Computed values

Ni3PtSi4 (No. 6); LAK; DOS within ~0.2 eV of EF 0.248 states/eV per atom
CoLiF4 (No. 14), +2% uniaxial strain along [100]; PBE (remark: not the ground state); largest single-site spin moment (m_max) 3.115 μB; total energy per atom referenced to zero strain 0.496 meV/atom; stress along the uniaxial loading direction (positive for tension) 1.075 GPa; vs lab value: unstrained CoLiF4 (P21/c): ordered moment 3.62 μB (for Co, 2 K, neutron powder diffraction)
wurtzite magnesium telluride (No. 186), +1% biaxial strain in the (0001) plane; PBE; cell length a 4.654 Å; unit cell dimension c 7.439 Å; ρ 3.616 g cm⁻³; average nearest-neighbor distance ⟨dNN⟩ 2.826 Å; shortest Mg–X distance (X in the first shell) 2.826 Å; maximum distance from Mg to its first-shell neighbors 2.832 Å; vs lab value: unstrained MgTe (wurtzite, P63mc): a = 4.53, c = 7.38 Å, density 3.86 g/cm³ (calculated (X-ray) density)
FeSnH2 (No. 65), on the lattice of TiFeH2; PBE (remark: doubtful); DOS within ~0.2 eV of EF 0.347 states/eV per atom